Computed values

PBEsol run on orthorhombic HfMnFe in Imma finished: largest atomic moment = 1.42 μB, magnetisation = 0.61 T, size of the spin polarisation at Fermi level = 14 %, lead of parallel spins over the best other order = 33 meV per magnetic atom
r2SCAN run on K2RuSbO6 in R3 finished: largest atomic moment = 1.57 μB, magnetisation = 0.00 T, lead of parallel spins over the best other order = -18 meV per magnetic atom
r2SCAN+U run on Cr3O5 in C2/c finished: largest atomic moment = 2.24 μB, magnetisation = 1.18 T, size of the spin polarisation at Fermi level = 100 %, lead of parallel spins over the best other order = 15 meV per magnetic atom
r2SCAN+U run on triclinic Pr8Mn7O24 in P-1 (remark: 4f moments left out) finished: largest atomic moment = 3.38 μB, magnetisation = 0.63 T, size of the spin polarisation at Fermi level = 100 %, lead of parallel spins over the best other order = 35.3 meV per magnetic atom
r2SCAN run on hexagonal Ti6ZnGe in P-6m2 (remark: the magnetic order is undecided) finished: largest atomic moment = 0.14 μB, magnetisation = 0.01 T, size of the spin polarisation at Fermi level = 7 %, lead of parallel spins over the best other order = 0.0 meV per magnetic atom
PBE run on rhombohedral Rb4EuSi2Te6 in R3 finished: largest atomic moment = 6.87 μB, magnetisation = 0.15 T, lead of parallel spins over the best other order = 0.0 meV per magnetic atom
r2SCAN run on TaSiO4 in I41/amd finished: largest atomic moment = 0.47 μB, magnetisation = 0.00 T, lead of parallel spins over the best other order = -13 meV per magnetic atom
PBE run on cubic K2NiPdF6 in Fm-3m finished: largest atomic moment = 1.39 μB, magnetisation = 0.00 T
r2SCAN run on orthorhombic CrIrO4 in Pmmm finished: largest atomic moment = 2.00 μB, magnetisation = 0.32 T, size of the spin polarisation at Fermi level = 16 %, lead of parallel spins over the best other order = 90 meV per magnetic atom
r2SCAN+U run on monoclinic Ag2CrF6 in C2 (remark: the magnetic order is undecided) finished: largest atomic moment = 2.29 μB, magnetisation = 0.18 T, size of the spin polarisation at Fermi level = 100 %
r2SCAN+U run on monoclinic CrF4 (chromium tetrafluoride) in C2 finished: largest atomic moment = 1.59 μB, magnetisation = 0.00 T, lead of parallel spins over the best other order = -2 meV per magnetic atom
r2SCAN+rVV10 run on monoclinic Ca2Mn3O8 in C2/m finished: largest atomic moment = 2.50 μB, magnetisation = 0.00 T, lead of parallel spins over the best other order = -11 meV per magnetic atom; vs lab value: ordered moment 2.5 μB (for Mn, give or take 0.2, the larger of two Mn sites' moments, at 4 K, by neutron diffraction, on a powder)
r2SCAN run on Sc9Cl11 in Amm2 finished: largest atomic moment = 0.28 μB, magnetisation = 0.01 T, size of the spin polarisation at Fermi level = 13 %, lead of parallel spins over the best other order = 0.0 meV per magnetic atom
r2SCAN run on trigonal CeYNi2P2 in P-3m1 finished: largest atomic moment = 0.67 μB, magnetisation = 0.10 T, size of the spin polarisation at Fermi level = 15 %, lead of parallel spins over the best other order = 5 meV per magnetic atom
r2SCAN run on monoclinic BaCo4O8 in C2/m finished: largest atomic moment = 0.40 μB, magnetisation = 0.00 T, lead of parallel spins over the best other order = -2 meV per magnetic atom
PBE run on orthorhombic LaCo2 in Cmcm finished: largest atomic moment = 1.24 μB, magnetisation = 0.00 T, size of the spin polarisation at Fermi level = 0.0 %, lead of parallel spins over the best other order = -2 meV per magnetic atom
r2SCAN run on Co5H in C2/c finished: largest atomic moment = 1.95 μB, magnetisation = 1.80 T, size of the spin polarisation at Fermi level = 61 %, lead of parallel spins over the best other order = 122 meV per magnetic atom
r2SCAN run on monoclinic EuAu6Si3 in C2/m finished: largest atomic moment = 6.75 μB, magnetisation = 0.00 T, size of the spin polarisation at Fermi level = 0.0 %, lead of parallel spins over the best other order = -1 meV per magnetic atom
r2SCAN+U+rVV10 run on monoclinic TlTiCl3 in C2/c finished: largest atomic moment = 1.48 μB, magnetisation = 0.00 T, lead of parallel spins over the best other order = -153 meV per magnetic atom
r2SCAN run on tetragonal URh2In in I4/mmm finished: largest atomic moment = 2.00 μB, magnetisation = 0.35 T, size of the spin polarisation at Fermi level = 51 %, lead of parallel spins over the best other order = 60 meV per magnetic atom
r2SCAN run on rhombohedral Ag3Rh4O8 in R-3m finished: largest atomic moment = 0.15 μB, magnetisation = 0.00 T, size of the spin polarisation at Fermi level = 0.0 %, lead of parallel spins over the best other order = -2 meV per magnetic atom
r2SCAN run on monoclinic Y5Mo2O12 in C2/m finished: largest atomic moment = 0.20 μB, magnetisation = 0.05 T, lead of parallel spins over the best other order = 0.0 meV per magnetic atom
PBE run on TlCr5Te6Se2 in C2/m finished: largest atomic moment = 3.01 μB, magnetisation = 0.49 T, size of the spin polarisation at Fermi level = 92 %, lead of parallel spins over the best other order = 9 meV per magnetic atom
r2SCAN+U run on CoPO4 in I-4 finished: largest atomic moment = 2.91 μB, magnetisation = 0.00 T, lead of parallel spins over the best other order = -22.8 meV per magnetic atom; vs lab value: CoPO4 (Pnma): ordered moment 3.1 μB (for Co, neutron powder diffraction)